r2SCAN gives SrCu2GeSe4 (Ama2) a shear modulus μ of 25 GPa and a Young's modulus of 64 GPa.

PBEsol predicts that a (103) slab of UCo2B2 (I4/mmm) (no spin) has a workfunction of 3.63 eV.

r2SCAN+rVV10 predicts that barium zirconium selenide (Pnma) has a formation energy of -1.96 eV per atom.

HSEsol predicts that ScNb3O6 (P6322) has a magnetization M of 0.00 μB per atom.

r2SCAN+U gives Ba2Sr2BiNi8V7O32 (P1) an average volume per atom of 12.3 A^3/atom.

r2SCAN+rVV10 predicts that Cd2In8SnSe3S13 (R3m) has a bulk elastic modulus of 65 GPa.

r2SCAN gives CsAcTa2O7 (P4/mmm) a ρ of 7.84 g/cc, a formation energy with respect to competing phases of -4 meV per atom and a cohesion energy of 6.84 eV per atom.

r2SCAN predicts that Ca2Y3Ge3 (P6_3/mcm) has a ρ of 4.53 g/cc, a formation energy with respect to competing phases of 26 meV per atom, a cohesion energy of 4.37 eV per atom and a DOS at the Fermi level of 0.11 per eV per atom.

r2SCAN gives NiZnSi (P4/nmm) a magnetization M of 0.00 μB per atom.

r2SCAN predicts that CsY3Ru8Ge4Si2As2 (P4mm) has a formation energy of -0.64 eV per atom.

a learned potential, on a structure that the potential relaxed and DFT didn't gives W4BeB4 (Cmcm) a mean atomic volume of the structure optimised with a machine-learned potential and not with DFT of 9.94 A^3/atom, an E_f (MLIP energy and geometry, not DFT-relaxed) of -0.291 eV per atom and an energy relative to competing phases from a machine-learning potential, on a geometry optimized with the potential but not with DFT of 46 meV per atom.

HSE06 gives SrCa2SbI3 (P4/mmm) a computed energy band gap of 1.85 eV.

r2SCAN predicts that Zn9In(CN2)10 (P1) has a magnetization M of 0.00 μB per atom.

HSE06 gives MgAl2Sb4I8 (P-3m1) a computed smallest direct band-gap energy Eg,dir of 1.23 eV.

r2SCAN gives Fe5Pd7 (C2/m) a shear modulus μ of 55 GPa and a Young's modulus of 150 GPa.

HSE06 predicts that NaSr4GaAs2Te3 (P2_1/c) has a computed smallest direct band-gap energy Eg,dir of 1.90 eV and a computed Eg (with SOC) of 1.75 eV.

r2SCAN predicts that χ-WCo3 has an average volume per atom of 11.5 A^3/atom. In the lab, it shows a volume of 11.69 Å³/atom (diffraction).

r2SCAN predicts that a neutral V_{N} center in MnHf2N4 (Pnnm) has a vacancy-induced Δμ_tot of 2.92 μ_B.

HSE06 predicts that T-YTaO4 (I41/a) has a computed energy band gap of 6.09 eV. Experiment gives YTaO4 (phase not stated) an optical gap of 5.0 eV (luminescence excitation spectrum).

HSE06 predicts that TiSi2O6 (C2/c) has a magnetization M of 0.00 μB per atom.

HSE06 predicts that Ge(SeO3)(TeO3) (P213) has a computed smallest direct band-gap energy Eg,dir of 5.45 eV and a computed Eg (with SOC) of 5.37 eV.

r2SCAN gives a (0001) slab of Li3DyAs2 (P-3m1) (remark: may be polar) a γ_surf of 0.85 J m⁻².

r2SCAN gives anduoite (ruthenium diarsenide) a ρ of 8.24 g/cc, a formation energy with respect to competing phases of -139 meV per atom and a cohesion energy of 4.46 eV per atom. When it is measured, the density is 8.25 g/cm³ (anduoite (marcasite type)).

HSE06 gives PbCu2SiS4 (I-42m) an average volume per atom of 20.1 A^3/atom.

r2SCAN+rVV10, without spin-orbit coupling, averaged at 300 K, over all directions predicts that Cs2Ge2Se5 (P-43m) has an avg. mh* of 11.57 mₑ.

r2SCAN predicts that τ1-Fe3Al3Si2 has an average volume per atom of 12.4 A^3/atom.

r2SCAN+U predicts that Cr3Sb5O16 (C2/c) has an average volume per atom of 11.3 A^3/atom.

r2SCAN predicts that a (212) slab of TaRh2Pt (P4/mmm) has a workfunction of 4.69 eV.

r2SCAN predicts that Ba6Mg19Al4 (Immm) has an average volume per atom of 28.4 A^3/atom.

r2SCAN gives a neutral V_{Bi} center in thallium bismuth sulfide (P6_3/mmc) (Bi-rich) a formation enthalpy of 2.83 eV.

r2SCAN predicts that a (110) slab of B20 cobalt monosilicide (P2_13) (no spin) has a γ_surf of 2.17 J m⁻².

r2SCAN+U predicts that the (110) surface of SrNiSi2O6 (C2/c) (on: cation) has a CO adsorption energy at a metal or metalloid cation site of -0.36 eV.